{"formula": "Sc2InAlN4", "sg": "C2/m", "case": "+4.5% shear strain between [100] and [010]", "xc": "PET-OMat-S+D3(BJ) (machine-learned potential)", "elastic strain energy [meV per atom]": 6.561, "σ_shear [GPa]": 4.321}
{"formula": "ordered Hf₀.₂₅Ti₀.₇₅N", "sg": "Pm3̄m", "xc": "LDA", "Poisson's ratio (Hill)": 0.232, "polycrystalline longitudinal sound velocity [km s⁻¹]": 8.424, "polycrystalline transverse sound velocity [km s⁻¹]": 4.978, "ΘD (elastic) [K]": 768.5}
{"formula": "ordered Ba₀.₅Ca₀.₅TiO₃", "sg": "I4̄2m", "case": "biaxially strained by +3.6% in the (100) plane, cell otherwise fixed", "xc": "PBEsol", "nearest-neighbor distance averaged over all atoms [Å]": 2.131, "shortest O nearest-neighbour distance [Å]": 1.984, "maximum distance from O to its first-shell neighbors [Å]": 2.040}
{"formula": "WSnO₅", "sg": "Cc", "case": "4 GPa", "xc": "PBEsol", "remark": "doubtful", "electron effective mass m* [m_0]": 1.29}
{"formula": "WSrBa₂O₆", "sg": "R3̄", "case": "uniaxially strained by +1% along [0001]", "xc": "r2SCAN", "a [Å]": 6.119, "length of lattice vector c [Å]": 14.78, "ρ [g/cc]": 6.673, "nearest-neighbor distance averaged over all atoms [Å]": 2.139, "shortest Ba nearest-neighbour distance [Å]": 2.698, "maximum distance from Ba to its first-shell neighbors [Å]": 3.128}
{"formula": "In₄O₄TeSe", "sg": "Cmmm", "xc": "PBE", "remark": "doubtful: it includes the strain energy of another functional's geometry", "formation enthalpy [eV atom⁻¹]": -0.83}
{"formula": "tetragonal perovskite NbKO₃", "case": "-0.8% (001) biaxial strain", "xc": "HSE06@PBE", "theoretical smallest direct gap [eV]": 4.438}
{"formula": "ordered Ta₀.₇₅Nb₀.₂₅NO", "sg": "Cm", "case": "biaxially strained by +3% in the (001) plane, cell otherwise fixed", "xc": "vdW-DF-C09", "remark": "doubtful", "hole effective mass (harmonic mean over directions) [m_0]": 2.114}
{"formula": "Cu₂Co", "sg": "Fm3̄m", "xc": "PET-OMat-S (machine-learned potential)", "bulk modulus K [GPa]": 107}
{"formula": "Sc₂YN₃", "sg": "I4/mmm", "case": "biaxially strained by +2.4% in the (001) plane, cell otherwise fixed", "xc": "r2SCAN", "min. optical phonon freq. at Γ (imag. as negative) [cm-1]": 85.51}
{"formula": "TaFePb₂O₆", "sg": "Pmm2", "case": "biaxially strained by +2% in the (010) plane, cell otherwise fixed", "xc": "PBEsol", "remark": "not the ground state", "magnetization M [μB per atom]": 0.45}
{"formula": "BiSbTe₃", "case": "ultrathin sheet, biaxial in-plane strain ε = +0.5%", "xc": "PBEsol", "E_vac − E_CBM [eV]": 4.49}
{"formula": "chalcopyrite GaAgTe₂", "observed": "volume = 29.51 Å³/atom (diffraction)", "xc": "r2SCAN", "volume [Å³/atom]": 30.7}
{"formula": "GeSiN₂O", "sg": "Cm", "case": "-2.4% (001) biaxial strain", "xc": "PBEsol", "remark": "doubtful", "shortest Ge nearest-neighbour distance [Å]": 1.765}
{"formula": "spinel TiCrCuS₄", "sg": "Imma", "case": "+0.5% (100) biaxial strain", "xc": "LDA", "DOS within ~0.4 eV of EF [states/eV per atom]": 0.327, "electron spin polarization in an energy window around EF [%]": 37.02, "largest local spin magnetic moment μ_spin [μ_B]": 3.071}
{"formula": "MoNbTe₄", "sg": "P6̄m2", "xc": "rev-vdW-DF2", "ρ [g/cc]": 7.473, "nearest-neighbor distance averaged over all atoms [Å]": 2.768, "a [Å]": 3.604, "length of lattice vector c [Å]": 13.81, "Nb-site bond length averaged over the 6 nearest neighbours [Å]": 2.793}
{"formula": "InTe", "sg": "P63/mmc", "case": "-3.6% biaxial strain in the (0001) plane, other dimensions held", "xc": "PET-MAD-S 1.6+D3(BJ) (machine-learned potential)", "elastic strain energy [meV per atom]": 23.30, "half-trace of the in-plane stress tensor (compression negative) [GPa]": -3.174}
{"formula": "ZrO2", "sg": "P42/nmc", "case": "+3.6% uniaxial strain along [110]", "observed": "ZrO2 (tetragonal, P42/nmc): refractive index = 2.05 (film, visible region, approximate); unstrained ZrO2 (tetragonal, P42/nmc): electronic permittivity = 4.9 (average over directions)", "xc": "LDA", "min. optical phonon freq. at Γ (imag. as negative) [cm-1]": 99.06, "mean high-frequency relative permittivity": 5.621, "long-wavelength refractive index n∞ averaged over polarisation directions": 2.371}
{"formula": "ordered PbS₀.₅Se₀.₂₅Te₀.₂₅", "sg": "Pm", "xc": "rev-vdW-DF2", "volume [Å³/atom]": 29.8}
{"formula": "ordered ZrNCl₀.₅Br₀.₅", "case": "ultrathin sheet", "xc": "PBEsol", "remark": "doubtful", "E_vac − E_CBM [eV]": 4.55}
{"formula": "Sc3InAlN5", "sg": "Cm", "xc": "r2SCAN", "a [Å]": 10.49, "lattice parameter b [Å]": 3.155, "length of lattice vector c [Å]": 7.700, "ρ [g/cc]": 5.185, "nearest-neighbor distance averaged over all atoms [Å]": 2.172, "conventional unit-cell parameter β [degrees]": 119.4}
{"formula": "InAs", "observed": "volume = 27.79 Å³/atom (diffraction)", "xc": "revPBE", "volume [Å³/atom]": 30.4}
{"formula": "WTa₄N₄Cl₄", "sg": "P3m1", "case": "4 GPa", "xc": "rev-vdW-DF2", "volumetric change [%]": -7.612}
{"formula": "ordered W₀.₅Mo₀.₅O₃", "sg": "P4cc", "xc": "PBEsol", "min. optical phonon freq. at Γ (imag. as negative) [cm-1]": -188.9}